DFT results

C18H12N2O6 [P-1]
functional: r2SCAN+rVV10
hole mass along an axis tilted 12° from [101]: 1.8 m0
hole mass along an axis tilted 17° from [10−1]: 16 m0

Na2BaCuV2O8 [C2/c]
functional: r²SCAN
hole mass along the b-axis: 30 m0
hole mass along an axis tilted 11° from [10−1]: 32 m0
valence-band hole effective mass at an angle of 22° to the reciprocal axis a*: 36 m0

PbPdIO6 [C2]
functional: r²SCAN
hole mass along an axis tilted 9° from [10−1]: 1.9 m0
hole mass along the b-axis: 3.8 m0
hole mass along an axis tilted 10° from [101]: 5.4 m0

SrCaGeS4 [P2_1/m]
functional: r²SCAN
hole mass along the b-axis: 0.39 m0
hole mass along an axis tilted 16° from [101]: 3.0 m0
hole mass along an axis tilted 5° from [10−1]: 4.5 m0

zinc sulfide [P3m1]
functional: r²SCAN
basal-plane hole effective mass: 1.1 m0
hole effective mass along [001]: 2.7 m0
observed: ZnS (P63mc): hole mass 1.4 m_e (along c, top); ZnS (wurtzite, P63mc): hole mass 0.49 m_e (in the basal plane, 298 K)

Li4Y3UTe8 [R-3m]
functional: r2SCAN+rVV10
basal-plane hole effective mass: 23 m0
hole effective mass along [001]: 34 m0

C2H10Li2N2O8S2 [C2/c]
functional: r2SCAN+rVV10
hole mass along the b-axis: 18 m0
hole mass along an axis tilted 29° from [101]: 35 m0
hole mass along an axis tilted 4° from [10−1]: 43 m0

PbSn3S4 [Pm]
functional: r2SCAN+rVV10
hole mass along the b-axis: 0.13 m0
hole eff. mass (10° from ab-plane normal): 0.25 m0
effective mass of holes at 10° to the a-axis: 0.80 m0

TlCl4 [C2/m]
functional: r2SCAN+rVV10
hole mass along an axis tilted 2° from [10−1]: 4.3 m0
hole mass along an axis tilted 19° from [101]: 19 m0
hole mass along the b-axis: 29 m0

Zn2Si2As3P [C2]
functional: r²SCAN
hole eff. mass (26° from ab-plane normal): 0.22 m0
hole mass along the b-axis: 0.42 m0
effective mass of holes at 26° to the a-axis: 0.62 m0

Rb2NdBiS4 [P2/m]
functional: r2SCAN+rVV10
m_h* along a: 0.33 m0
hole mass along the b-axis: 2.4 m0
effective mass of holes along c*: 4.0 m0

Cs2CaMgAs2 [Ibam]
functional: r2SCAN+rVV10
m_h* along a: 0.87 m0
hole effective mass along [001]: 3.2 m0
hole mass along the b-axis: 13 m0

RbCrBr3 [P-1]
functional: r2SCAN+U+rVV10
effective hole mass along a direction 7 degrees from the crystallographic b axis: 3.6 m0
hole eff. mass (6° from ab-plane normal): 5.7 m0
effective mass of holes at 4° to the a-axis: 26 m0

Ge2SeS [P2_1/m]
functional: r2SCAN+rVV10
hole effective mass at 4° from the c axis: 0.46 m0
hole mass along the b-axis: 1.7 m0
valence-band hole effective mass at an angle of 4° to the reciprocal axis a*: 1.8 m0

(C4H6O2N2)(C2H2O4)·2H2O [P-1]
functional: r2SCAN+rVV10
hole mass along an axis tilted 22° from [1−11]: 7.5 m0
effective mass of holes at 13° to the a-axis: 18 m0

BaYBSe4 [P2_1/m]
functional: r2SCAN+rVV10
hole mass along the b-axis: 0.27 m0
hole mass along an axis tilted 2° from [101]: 1.9 m0
hole mass along an axis tilted 19° from [10−1]: 2.8 m0

Ag3VCl7 [Cm]
functional: r2SCAN+U+rVV10
hole effective mass at 6° from the c axis: 2.1 m0
valence-band hole effective mass at an angle of 6° to the reciprocal axis a*: 3.5 m0
hole mass along the b-axis: 6.9 m0

Na2CaCdSb2 [Pmc21]
functional: r2SCAN+rVV10
m_h* along a: 0.17 m0
hole effective mass along [001]: 0.88 m0
hole mass along the b-axis: 8.4 m0

C14H11N3S [C2]
functional: r2SCAN+rVV10
hole mass along the b-axis: 25 m0
effective mass of holes at 11° to the a-axis: 32 m0

MnTiV4O12 [C2]
functional: r2SCAN+U
valence-band hole effective mass at an angle of 13° to the reciprocal axis a*: 22 m0
hole effective mass at 13° from the c axis: 48 m0

Cs2GeSe3 [C2/m]
functional: r2SCAN+rVV10
hole mass along the b-axis: 1.4 m0
hole eff. mass (16° from ab-plane normal): 2.3 m0
effective mass of holes at 16° to the a-axis: 3.6 m0

RbPuNbO6 [C2]
functional: r²SCAN
m_h* along a: 5.5 m0
hole mass along the b-axis: 9.6 m0

Cs2TiSe3 [C2/m]
functional: r2SCAN+rVV10
effective mass of holes at 12° to the a-axis: 2.9 m0
hole eff. mass (12° from ab-plane normal): 7.8 m0
hole mass along the b-axis: 11 m0

CaCoP2O7 [P-1]
functional: r2SCAN+U
effective mass of holes at 10° to the a-axis: 5.9 m0
hole effective mass at 32° from the normal to the ac plane: 14 m0